Calculated properties

hexagonal Ti6ZnSn (#187) (-0.5% biaxial strain in the (11-20) plane) was studied in DFT (PBEsol), where its mean atomic volume equals 16 A^3/atom.

When unstrained Li3AlAs2Mo2O14 (P-1) is measured, the volume is 11.31 Å³/atom (298 K, diffraction). triclinic Li3AlAs2Mo2O14 (#2) (+2.4% uniaxial strain along [001]) was studied in SevenNet-0+D3(BJ) (machine-learned potential), where its mean atomic volume equals 12 A^3/atom.

Within DFT (PBE), CsLiClBr (R3m) (at 1 GPa) is found to have a lattice parameter a of 4.224 Å, a unit cell dimension c of 22.82 Å, a calculated density of 3.606 g/cm³, an average nearest-neighbour interatomic distance of 2.942 Å, a distance from bromine to the closest atom in its first coordination shell of 2.810 Å and a maximum distance from Br to its first-shell neighbors of 2.810 Å.

Within DFT (PBEsol), Cu2InAlTe4 (I-4) (+1.2% uniaxial strain along [110]) is found to have an orientationally averaged effective hole mass (harmonic average) of 0.144 mₑ, an energy relative to the unstrained structure of 0.743 meV atom⁻¹ and an axial stress under uniaxial loading (tensile positive) of 0.751 GPa.

orthorhombic Co2Pd3Sb2 (#72) was studied in DFT (PBE), where its lattice parameter a equals 6.546 Å, its cell parameter along the b axis equals 11.92 Å and its unit cell dimension c equals 5.662 Å.

Within DFT (PBEsol), PbSn4S5 (I4/mmm) (+2% uniaxial strain along [001]) is found to have an energy relative to the unstrained structure of 3.916 meV atom⁻¹ and an axial stress under uniaxial loading (tensile positive) of 2.540 GPa.

Within r2SCAN meta-GGA, HfZr (P-6m2) is found to have an electronic density of states near the Fermi level (within about 0.2 eV) of 0.751 states/eV per atom and a mean Fermi velocity ⟨v_F⟩ of 3.738 10⁵ m/s.

Measurements on unstrained BaTiO3 (tetragonal, P4mm) find a smallest direct gap of 3.13 eV (single crystal, 298 K, from k^2 extrapolation, optical absorption edge). Within HSE06 hybrid DFT, rhombohedral barium titanium oxide (-1.6% biaxial strain in the (0001) plane) is found to have a calculated minimum direct energy gap of 4.298 eV.

hexagonal ScPbPCl2 (#187) was studied in rVV10, where its formation energy from the elements equals -0.9 eV atom⁻¹.

tetragonal La2PtIn5Ga5 (#119) was studied in r2SCAN meta-GGA, where its mean atomic volume equals 24 A^3/atom.

rhombohedral aluminum trichloride (#167) was studied in GW (G0W0@PBE), where its calculated E_gap equals 5.4 eV.

monoclinic hafnium germanate (#12) was studied in SevenNet-0+D3(BJ) (machine-learned potential), where its formation energy from the elements equals -2.6 eV atom⁻¹.